Simulation summary

| crystal | symmetry | case | functional | result | expt. |
|---|---|---|---|---|---|
| LaSe | Fm-3m | fixed LaSb cell | DFT-LDA | elastic stiffness coefficient c$_{44}$ 12.51 GPa; Poisson's ratio (Hill) 0.237; isotropic aggregate V$_{P}$ 3.061 km s⁻¹; polycrystalline shear wave velocity 1.797 km s⁻¹; Debye temperature (elastic) 185.0 K | unstrained LaSe (NaCl type, Fm-3m): Debye temperature = 231 K (calorimetric, from specific heat at helium temperatures) |
| B$_{2}$NP | P-4m2 | - | DFT (PBEsol) | compression modulus 232 GPa | - |
| Br$_{3}$CsMg | P6$_{3}$/mmc | - | DFT-LDA | calculated minimum direct band gap 3.906 eV | - |
| CaCd$_{3}$O$_{4}$ | Pm-3m | - | DFT (PBEsol) | formation energy from the elements -1.59 eV atom⁻¹ | - |
| InLu$_{2}$N$_{3}$ | P-3m1 | - | HSEsol | calculated minimum direct band gap 3.186 eV | - |
| BInPSb | R3m | -1.5% (0001) biaxial strain | PBEsol on HSE06 bands + SOC | electron mobility (directional average, 300 K) 258.0 cm2/V·s; average electron mobility μ$_{e}$ parallel to the strain plane at 300 K 211.5 cm2/V·s; μ$_{e}$ at 300 K (⊥ strained plane) 350.9 cm2/V·s; hole mobility at 300 K averaged over x, y and z 909.1 cm2/V·s; average hole mobility in the strained plane at 300 K 1190 cm2/V·s; out-of-plane hole mobility at 300 K (normal to the strain plane) 346.7 cm2/V·s | - |
| CN$_{3}$Zr$_{4}$ | Pm-3m | - | DFT (PBE) | D(E) averaged from about 0.4 eV below to about 0.4 eV above E$_{F}$ 0.281 states/eV per atom | - |
| zincblende TeZn | - | - | revPBE+D3(BJ) | cell volume per atom 27.8 A^3/atom | volume = 28.22 Å³/atom (diffraction) |